Computed values

Task: estimate the r2SCAN result for CuAg5As2S8 in C2 (at 1.5 GPa).
Answer: mean atomic volume 21.2 A^3/atom

Task: estimate the mBEEF result for V3Pd2Pt in P4/mmm (+0.8% uniaxial strain along [110]).
Answer: mean atomic volume 13.7 A^3/atom

Q: What does GAM give for Mn2CoIn in F-43m (remark: doubtful)?
A: The mean atomic volume is 15.9 A^3/atom.

In the lab, Cu3AsS4 (Pmn21) shows a volume of 18.37 Å³/atom (diffraction).
Q: What does MS-B86bl give for Cu3AsS4 in P-43m, #215?
A: The mean atomic volume is 18.5 A^3/atom.

Q: What does EAM (force field) give for Ti4PtNiAl6 in Imm2 (+0.5% biaxial strain in the (001) plane)?
A: The mean atomic volume is 16.3 A^3/atom.

When K2UO4 (I4/mmm) is measured, the volume is 17.62 Å³/atom (diffraction).
Task: estimate the LDA+U+SOC result for K2UO4 in I4/mmm.
Answer: mean atomic volume 16.9 A^3/atom

Task: estimate the r2SCAN result for In3ScO6 in R-3.
Answer: mean atomic volume 12.9 A^3/atom

Q: What does r2SCAN give for MgY2Zn2Cd2 in P1, #1?
A: The mean atomic volume is 22.1 A^3/atom.

Task: estimate the HSE12s result for Au4Ag2Cd3 in C2/m.
Answer: mean atomic volume 18.9 A^3/atom

Task: estimate the r2SCAN result for ordered AgAlSe0.5S1.5 in C2, #5.
Answer: mean atomic volume 22.0 A^3/atom

Task: estimate the PET-OMat-S (machine-learned potential) result for InMgSb in R3m, #160 (-3.6% (0001) biaxial strain).
Answer: mean atomic volume 27.7 A^3/atom

Q: What does PBEsol give for FeCo2Pb in Fm-3m, #225?
A: The mean atomic volume is 13.6 A^3/atom.